Calculated properties

When Cu4LuY3C4 (I-42m) is calculated with LDA+SOC, the density of states within about 0.4 eV of the Fermi energy is 0.377 states/eV per atom.
When a (010)-oriented surface of Cd3MgTe4 (Cm) (film thickness 6.9 Å) is calculated with HSE06 hybrid DFT, the ⟨dNN⟩ is 2.771 Å, the film thickness measured between the outermost atomic centers is 4.978 Å and the min. internuclear distance is 2.729 Å.
When a (001)-oriented surface of ferberite (WFeO4) (P2/c) (film thickness 9.8 Å) is calculated with r2SCAN+rVV10, the electron affinity χ is 5.26 eV.
We ran DFT-LDA on a neutral Mg-on-Ga antisite defect (site 2 of 2) in Ga6Ag5Mg (C2/m) (cell size N_atoms = 36) and found that its density of states within about 0.4 eV of the Fermi energy is 0.328 states/eV per atom.
When a (110)-oriented surface of CuLa3 (P4/mmm) (film thickness 12.8 Å) is calculated with r2SCAN meta-GGA, the γ_surf is 0.74 J/m2.
We ran HSEsol on a (100)-oriented surface of Au3LaAs2 (P-1) (film thickness 8.4 Å) and found that its computed Eg is 0.00 eV.
We ran DFT (PBEsol) on a (100)-oriented surface of Fe4YbGe2 (P42/mnm) (film thickness 7.1 Å) and found that its magnetic moment per atom is 0.78 μB per atom.
When the neutral Ba vacancy (9-fold site) in IrBa8O2 (P-1) (cell size N_atoms = 33) is calculated with r2SCAN meta-GGA, the maximum displacement of a host atom from its unrelaxed position is 0.827 Å.
When PdYMg (Pnma) is calculated with PET-MAD-S 1.6 (machine-learned potential), the min. optical phonon freq. at Γ (imag. as negative) is 67.55 1/cm.
We ran r2SCAN meta-GGA on an As dopant on an O site in rutile SnO2 (P42/mnm) (6.25% As doping) and found that its computed largest gap near EF is 0.325 eV and its computed ε(lowest unoccupied) − ε(highest occupied) is 0.323 eV. In experiments on undoped SnO2 (P42/mnm), the band gap is 3.6 eV (300 K, optical).
We ran r2SCAN meta-GGA on Cs2Se3 (Cmc21) and found that its computed Eg is 1.05 eV.
When the neutral Se vacancy in Cd3MgSeTe3 (Amm2) (cell size N_atoms = 32) is calculated with DSH, the computed largest gap near EF is 2.259 eV and the computed ε(lowest unoccupied) − ε(highest occupied) is 2.259 eV.